RuB2 (Pmmn), -1% uniaxial strain along [001] | PBEsol | average volume per atom 8.8 A^3/atom [lab value: unstrained RuB2 (Pmmn): volume 8.97 Å³/atom (diffraction)]
rhombohedral Zn5S4Se (R3m, #160) | r2SCAN+D4 | average volume per atom 20.0 A^3/atom